First-principles data

Na6CrFeSi2C2O14 (Pm)
functional: MN12-SX
remark: not the ground state
calculated band gap: 4.22 eV

AsSeF (P2_1, monoclinic)
functional: HSE06+D3(BJ)
calculated band gap: 2.47 eV

Nb11W (Immm, orthorhombic), at 5 GPa
functional: r2SCAN+SOC
calculated band gap: 0.00 eV

Cs3KRb2Se6 (Imm2, orthorhombic)
functional: B1WC
calculated band gap: 2.38 eV

Sc4CSb2 (I4/mmm, tetragonal)
functional: WC
calculated band gap: 0.00 eV

Be2Mg3Se2Te3 (R3m, rhombohedral)
functional: B3LYP
calculated band gap: 2.75 eV

KScIn2Br6 (R3, rhombohedral), at 1.5 GPa
functional: OFR2
calculated band gap: 2.52 eV

Sr2YScAg4Zn4 (C2/m, monoclinic), +2.25% shear strain between [001] and [010]
functional: HSE06
calculated band gap: 0.00 eV

HfSn4S8Se2 (C2/m)
functional: HSE06+D3(BJ)
calculated band gap: 1.24 eV

CaAuMg3 (I4mm, tetragonal)
functional: HSE12+SOC
calculated band gap: 0.00 eV

β-NaFeO2-type ZnGeN2, +2.25% uniaxial strain along [100]
functional: HSE06
calculated band gap: 3.18 eV
experimental value: unstrained ZnGeN2 (Pna21): band gap 3.42 eV (powder)

C13H16Ru (P-1), at 6 GPa
functional: LDA
calculated band gap: 2.99 eV